Simulation summary

At the PET-OMAD-S (machine-learned potential) level, B2 CoAl (space group Pm-3m) (-1% biaxial strain in the (001) plane) shows a cell volume per atom of 11.1 A^3/atom. In the lab, BP (F-43m) shows a volume of 11.77 Å³/atom (diffraction). According to PBEsol+D3(BJ), BP (space group Fm-3m) has a cell volume per atom of 9.6 A^3/atom. At the GGA-PBE level, TiSiC2 (space group R3m) (+0.75% biaxial strain in the (0001) plane) shows a cell volume per atom of 12.0 A^3/atom. Measurements on unstrained AlAs (F-43m) find a volume of 22.67 Å³/atom (diffraction). According to LDA, zinc blende AlAs (space group #216) ((001) in-plane biaxial strain of -0.75%) has a cell volume per atom of 22.1 A^3/atom. In the lab, Zn (P63/mmc) shows a volume of 15.21 Å³/atom (diffraction). According to r²SCAN, hexagonal close-packed Zn has a cell volume per atom of 14.2 A^3/atom. According to GGA-PBE, zinc blende AlP has a cell volume per atom of 20.9 A^3/atom. At the GGA-PBEsol level, NbWMo2 (space group Cmmm) shows a cell volume per atom of 15.9 A^3/atom. According to GGA-PBE, TiIn2 (space group I4/mmm) has a cell volume per atom of 21.7 A^3/atom. Experimentally, CoSi2 (Fm-3m) has a volume of 12.87 Å³/atom (diffraction). At the GFN1-xTB (tight binding) level, fluorite-type CoSi2 shows a cell volume per atom of 13.7 A^3/atom. At the PET-OMAD-S (machine-learned potential) level, HfWCN (space group P3m1) shows a cell volume per atom of 11.0 A^3/atom. At the GGA-PBEsol level, Al3BN2P2 (space group P-4m2) (+1.6% uniaxial strain along [001]) shows a cell volume per atom of 12.9 A^3/atom. In experiments on Rb2PtC2 (P-3m1), the volume is 26.08 Å³/atom (diffraction). At the SevenNet-l3i5+D3(BJ) (machine-learned potential) level, Rb2PtC2 (space group P-3m1) shows a cell volume per atom of 26.1 A^3/atom. In the lab, unstrained GaN (P63mc) shows a volume of 11.52 Å³/atom (diffraction). According to PET-OMAD-S (machine-learned potential), hexagonal GaN ((0001) in-plane biaxial strain of +1.5%) has a cell volume per atom of 11.6 A^3/atom. According to GGA-PBEsol, AlB3N4 (space group #215) has a cell volume per atom of 7.0 A^3/atom. In the lab, CdSe (P63mc) at ambient pressure shows a volume of 28.05 Å³/atom (diffraction). At the PET-OMAD-S (machine-learned potential) level, cadmoselite (CdSe) (at p = 2 GPa) shows a cell volume per atom of 27.2 A^3/atom. Measurements on Ag (P63/mmc) find a volume of 17.81 Å³/atom (diffraction). According to PBE+D3, hexagonal close-packed Ag has a cell volume per atom of 16.9 A^3/atom. When BAs (F-43m) is measured, the volume is 13.63 Å³/atom (diffraction). At the r²SCAN level, cubic BAs (space group F-43m) shows a cell volume per atom of 13.7 A^3/atom. According to PET-OMAD-S (machine-learned potential), TiCuAl4 (space group #139) has a cell volume per atom of 18.2 A^3/atom. Experimentally, Cu (Fm-3m) has a volume of 11.81 Å³/atom (diffraction). At the GFN1-xTB (tight binding) level, Cu (space group #225) shows a cell volume per atom of 14.0 A^3/atom. At the GGA-PBE level, Ti2CuAl (space group #123) shows a cell volume per atom of 15.2 A^3/atom. According to PET-OMAD-S (machine-learned potential), MoTaCN (space group #123) has a cell volume per atom of 10.4 A^3/atom. At the GGA-PBEsol level, Rb2PtTe2 (space group #71) shows a cell volume per atom of 34.2 A^3/atom. At the LDA level, TiAl3 (space group #69) shows a cell volume per atom of 15.2 A^3/atom. As measured, unstrained CdCO3 (R-3c) has a volume of 11.39 Å³/atom (diffraction). According to PET-OMAD-S (machine-learned potential), otavite (CdCO3) (space group #167) (+1.5% [0001] uniaxial strain) has a cell volume per atom of 11.5 A^3/atom. According to r²SCAN, WTaGe2Si2 (space group #123) has a cell volume per atom of 14.7 A^3/atom. At the PET-MAD-S 1.6 (machine-learned potential) level, GaAl2AsN4 (space group #121) shows a cell volume per atom of 11.6 A^3/atom. At the LDA level, WAs2 (space group #12) shows a cell volume per atom of 16.4 A^3/atom. When InI (Cmcm) is measured, the volume is 37.20 Å³/atom (diffraction). At the PET-OMAD-S (machine-learned potential) level, InI (space group #63) shows a cell volume per atom of 34.5 A^3/atom. As measured, ZrAu2In (Fm-3m) has a volume of 19.05 Å³/atom (diffraction). At the PET-OMAD-S (machine-learned potential) level, Heusler ZrAu2In (space group Fm-3m) shows a cell volume per atom of 18.9 A^3/atom. Experiment gives unstrained Bi2O2Se (I4/mmm) a volume of 18.49 Å³/atom (diffraction). According to PBE+D4, Bi2O2Se (space group #139) ((001) in-plane biaxial strain of +0.75%) has a cell volume per atom of 18.8 A^3/atom. Measurements on unstrained Mg2Si (Fm-3m) find a volume of 21.34 Å³/atom (diffraction). According to PW91, Mg2Si (space group #225) (-3% [001] uniaxial strain) has a cell volume per atom of 21.0 A^3/atom. In experiments on unstrained Au (Fm-3m), the volume is 16.88 Å³/atom (293 K, diffraction). According to BLYP, face-centered cubic Au ((110) in-plane biaxial strain of -1.5%) has a cell volume per atom of 19.7 A^3/atom.